{"compound": "gallium niobate", "space_group": "No. 30", "system": "(010)-oriented surface, 9.3 Å thin film", "method": "HSE06 hybrid DFT", "calculated smallest direct gap [eV]": 4.868}
{"compound": "SiSn", "space_group": "I213", "system": "(001) surface, 10.7 Å film, hydrogen-capped", "method": "MGGAC", "remark": "doubtful: the gap is so narrow that the bands may be crossed or inverted", "calculated smallest direct gap [eV]": 0.040}
{"compound": "Nb2Sn2PtS10", "space_group": "No. 8", "method": "HSE06+D3(BJ)", "calculated smallest direct gap [eV]": 0.477}
{"compound": "ordered Cs0.4Li0.6Br", "space_group": "No. 12", "system": "(010)-oriented surface, 4.3 Å thin film", "method": "GGA-PBEsol", "calculated smallest direct gap [eV]": 4.705}
{"compound": "PbMg2S3", "space_group": "No. 164", "method": "WC", "calculated smallest direct gap [eV]": 1.842}
{"compound": "ZrTeS4", "space_group": "No. 12", "system": "atomically thin sheet, layer number N = 1", "method": "r2SCAN+D3(BJ)", "calculated smallest direct gap [eV]": 1.468}
{"compound": "ZnCd2Se3", "space_group": "No. 36", "system": "(110)-oriented surface, 12.3 Å thin film", "method": "HSE06 hybrid DFT", "calculated smallest direct gap [eV]": 2.342, "experiment": "bulk ZnCd2Se3 (alloy, P63mc): band gap 1.99 eV (295 K, photoluminescence)"}
{"compound": "Sn2SrTe3", "space_group": "No. 71", "method": "r2SCAN meta-GGA", "calculated smallest direct gap [eV]": 0.898}
{"compound": "Sn2SSe3", "space_group": "R-3m", "method": "MS-B86bl", "calculated smallest direct gap [eV]": 0.834}
{"compound": "Zn2MgTe3", "space_group": "No. 9", "method": "r2SCAN meta-GGA", "calculated smallest direct gap [eV]": 2.147}
{"compound": "GaCuOS", "space_group": "No. 14", "system": "(001)-oriented surface, 8.8 Å thin film", "method": "HSE06 hybrid DFT", "calculated smallest direct gap [eV]": 2.480}
{"compound": "Pb2HgBr4", "space_group": "No. 12", "system": "(001)-oriented surface, 21.7 Å thin film", "method": "DFT-LDA", "calculated smallest direct gap [eV]": 1.822}
{"compound": "BaH4O2Br2", "space_group": "No. 15", "system": "(001)-oriented surface, 15.2 Å thin film", "method": "r2SCAN meta-GGA", "calculated smallest direct gap [eV]": 5.144}
{"compound": "ZnSn2O3", "space_group": "No. 31", "system": "atomically thin sheet, layer number N = 1", "method": "HSE12", "calculated smallest direct gap [eV]": 3.265}
{"compound": "ZnCd2S2Te", "space_group": "No. 44", "method": "HSE12+SOC", "calculated smallest direct gap [eV]": 1.579, "hole mass (harmonic mean over directions) [m_e]": 0.319}
{"compound": "ZrNH", "space_group": "No. 216", "system": "(110)-oriented surface, 5.3 Å thin film", "method": "HSE06 hybrid DFT", "calculated smallest direct gap [eV]": 1.970}